Q: What does DFT (PBEsol) give for infinite-layer CaFeO2 [P4/mmm]?
A: The volume is 11.3 Å3/atom.
In experiments on it, the volume is 12.69 Å³/atom (diffraction).

Task: estimate the SCAN result for ordered Hf0.75Ti0.25C [P4/mmm].
Answer: volume 11.8 Å3/atom

Q: What does DFT (PBEsol) give for SrScAg2 [P4/mmm]?
A: The volume is 23.3 Å3/atom.

Task: estimate the DFT (r2SCAN) result for SrBi2O6 [P-31m].
Answer: volume 16.1 Å3/atom
In experiments on SrBi2O6 (P-31m), the volume is 15.77 Å³/atom (diffraction).

Task: estimate the SevenNet-l3i5 (machine-learned potential) result for ordered Ba0.5Sr0.5LaF5 [C2].
Answer: volume 16.4 Å3/atom

Q: What does HISS give for TaPtCu4 [F-43m]?
A: The volume is 12.8 Å3/atom.

Q: What does DFT (r2SCAN) give for Fr2NaGaCl3F3 [Fmm2]?
A: The volume is 24.7 Å3/atom.

Task: estimate the DFT (PBEsol) result for MoPtNi2 [I4/mmm].
Answer: volume 12.7 Å3/atom